First-principles data

- body-centered tetragonal NbO₂ (space group I4₁/a): BEEF-vdW lattice constant a 13.831 Å, cell length c 6.066 Å; vs measured: a = 13.7, c = 5.99 Å (powder neutron diffraction)
- monoclinic MoO2 (space group P21/c): revPBE+D3 formation enthalpy -1.78 eV atom⁻¹; vs measured: formation enthalpy -588.7 kJ/mol (298 K)
- wurtz-stannite AgCd₂GaS₄: revPBE lattice constant a 8.329 Å, b 7.069 Å, cell length c 6.752 Å; vs measured: a = 8.139, b = 6.939, c = 6.601 Å (on the paper's own axes)
- RhPb (space group P6/mmm): HSE06 formation enthalpy -0.29 eV atom⁻¹; vs measured: formation enthalpy -33 kJ/mol (high-temperature direct synthesis calorimetry)
- CaWO4 (space group I41/a): BLYP lattice constant a 5.361 Å, cell length c 11.680 Å; vs measured: a = 5.242, c = 11.372 Å (scheelite, 298 K, X-ray diffraction)
- YAuGe (space group P6₃mc): PBE+D3 cell volume per atom 20.4 Å³/atom; vs measured: volume 20.52 Å³/atom (diffraction)
- tetragonal BaMoO₄, on the r2SCAN structure: evGW0 calculated bandgap energy 6.97 eV; vs measured: optical gap 4.3 eV (scheelite, powder, solid-state synthesis at 900 C, crystallite size 154 nm, UV-Vis absorption)
- zinc-blende CuCl: revPBE lattice constant a 5.508 Å; vs measured: a = 5.406 Å (γ, cubic, 298 K)
- triclinic Ag₂Mo₂O₇, on the r2SCAN+D4 structure: r2SCAN (remark: of the electrons alone, at long wavelengths) refraction index 2.37, Δn 0.251
- D03 Fe₃Ga (space group Fm-3m): vdW-DF2 formation enthalpy 0.03 eV atom⁻¹
- post-perovskite CaIrO₃: LAK Ir spin magnetic moment m_s 0.47 μB
- Ag₂MoI₄O₁₄ (space group C2/c): B3LYP cell volume per atom 16.6 Å³/atom; vs measured: volume 14.80 Å³/atom (293 K, diffraction)
- hexagonal ReB2 (space group P63/mmc): PBEsol aggregate shear modulus 285 GPa, isotropic modulus of elasticity E 675 GPa, Poisson coefficient ν in the isotropic approximation 0.184, single-crystal elastic constant C11 663 GPa, single-crystal elastic constant C12 171 GPa, single-crystal elastic constant C13 133 GPa; vs measured: shear modulus 273 GPa (hexagonal ReB2 type, 295 K, resonant ultrasound spectroscopy), Young's modulus 712 GPa, Poisson's ratio 0.163 (polycrystal, 300 K, resonant ultrasound spectroscopy), C11 674 GPa (hexagonal ReB2 type, 295 K, resonant ultrasound spectroscopy), C12 192 GPa (hexagonal ReB2 type, 295 K, resonant ultrasound spectroscopy), C13 185 GPa (295 K, resonant ultrasound spectroscopy)
- ErCl3 (space group C2/m): BLYP (remark: it relaxed far from the starting structure) cell volume per atom 59.2 Å³/atom
- K3SmAs2S8 (space group C2/c): BLYP formation enthalpy -0.95 eV atom⁻¹
- FeOCl (space group Pmmn): optB86b-vdW cell volume per atom 16.0 Å³/atom; vs measured: volume 16.47 Å³/atom (diffraction)